DFT results

compound, symmetry, case, method, remark, result, expt.
lanthanum yttrium aluminum oxide LaYAl2O6, "P4/mmm, #123", on the lattice of LaYSc2O6, LDA, -, computed Eg 2.73 eV, -
intermetallic FeCoPd2, "Fm-3m, #225", on the lattice of FeCoNi2, GGA-PBEsol, -, magnetic moment 1.21 μB per atom, -
tungsten molybdenum oxide W2MoO9, "Cmmm, #65", -, HSE06@PBE, -, computed Eg 1.89 eV, -
strontium copper antimonide SrCuSb, "P63/mmc, #194", -, GGA-PBEsol, -, electronic density of states near the Fermi level (within about 0.2 eV) 0.084 states/eV per atom, -
Cu6InSn, P4/mmm, -0.5% biaxial strain in the (001) plane, PBE+D3(BJ), doubtful, strain energy 0.385 meV/atom, -
CsRe2P2, I4/mmm, -, LDA, -, mean atomic volume 21.5 Å³ per atom, -
thiospinel Co3S4, -, +1.6% uniaxial strain along [001], GGA-PBE, -, electronic density of states near the Fermi level (within about 0.4 eV) 0.670 states/eV per atom; strain energy 1.454 meV/atom; uniaxial stress σ (positive in tension) 2.242 GPa, -
NiAs-type MoN, "P63/mmc, #194", +1.2% uniaxial strain along [0001], GGA-PBE, -, electronic density of states near the Fermi level (within about 0.2 eV) 0.493 states/eV per atom; average Fermi velocity 6.686 10⁵ m/s; strain energy 2.623 meV/atom; uniaxial stress σ (positive in tension) 7.247 GPa, -
tin silicide SnSi7, "Pm, #6", +0.75% biaxial strain in the (100) plane, HSE03, doubtful: it includes the strain energy of another functional's geometry, strain energy 4.022 meV/atom, -
lithium palladium oxide Li2PdO2, "Immm, #71", -1.5% uniaxial strain along [010], GGA-PBEsol, without LO-TO splitting, highest-frequency Γ mode without LO–TO splitting 654 cm^-1, -
copper iron tin selenide Cu2FeSnSe4, "Fmm2, #42", -1.6% biaxial strain in the (100) plane, GGA-PBE, -, distance from selenium to the furthest atom in its first coordination sphere 2.667 Å; relative change in the (100) interplanar spacing 1.392 %, -
intermetallic ZnY, "Pm-3m, #221", on the lattice of MgY, r²SCAN, -, computed Eg 0.00 eV, "unstrained ZnY (Pm-3m): band gap 0 eV (a metal, no gap)"
LaBi2O4Cl, "P4/mmm, #123", on the lattice of YBi2O4Cl, HSE, -, computed smallest direct gap 2.693 eV, "unstrained LaBi2O4Cl (P21/c): band gap 2.79 eV (powder, optical absorption edge)"
Nb2CN, "P3m1, #156", -, PW91, -, electronic density of states near the Fermi level (within about 0.2 eV) 0.701 states/eV per atom; average Fermi velocity 3.662 10⁵ m/s, -
LiSbS3, "R3c, #161", -, GGA-PBE, doubtful, low-frequency dielectric constant 31.1, -
β-Ge3N4, "P63/m, #176", started as P63, GGA-PBE, doubtful: it includes the strain energy of another functional's geometry, ΔE (vs. P63/m phase) -0.04 meV/atom, -
Si3GeTa2, F222, -, PET-OMat-S (machine-learned potential), -, mean atomic volume 16.5 Å³ per atom, -
intermetallic PdCuSn8, "C222, #21", -, GGA-PBE, -, mass density 7.523 g/cm³; nearest-neighbor distance averaged over all atoms 2.807 Å; a-axis lattice constant 6.489 Å; unit cell dimension b 11.82 Å; lattice parameter c 6.446 Å; average nearest-neighbor distance at the 8-coordinate Cu site 2.806 Å, -
LiDy4ReCd2, R-3m, -, SevenNet-l3i5 (machine-learned potential), -, bulk modulus B 51 GPa, -
lead titanium oxide Pb9TiO11, "P4, #75", -1.5% biaxial strain in the (001) plane, mBJ, -, computed Eg 2.29 eV, -
Si2C3, "R3m, #160", -, GFN1-xTB (tight binding), -, mean atomic volume 10.4 Å³ per atom, -
In4Sb2AsP, "P-42m, #111", -, GGA-PBE, -, computed Eg 0.00 eV, -
Pb3HfZrRuO9, "P3m1, #156", -, MACE-MPA-0 (machine-learned potential), -, enthalpy of formation -2.13 eV/atom, -
hafnium niobium carbide Hf5NbC6, "C2/m, #12", -, MACE-MPA-0 (machine-learned potential), -, lowest optical phonon frequency at Γ (imaginary shown as negative) 117.7 cm^-1, -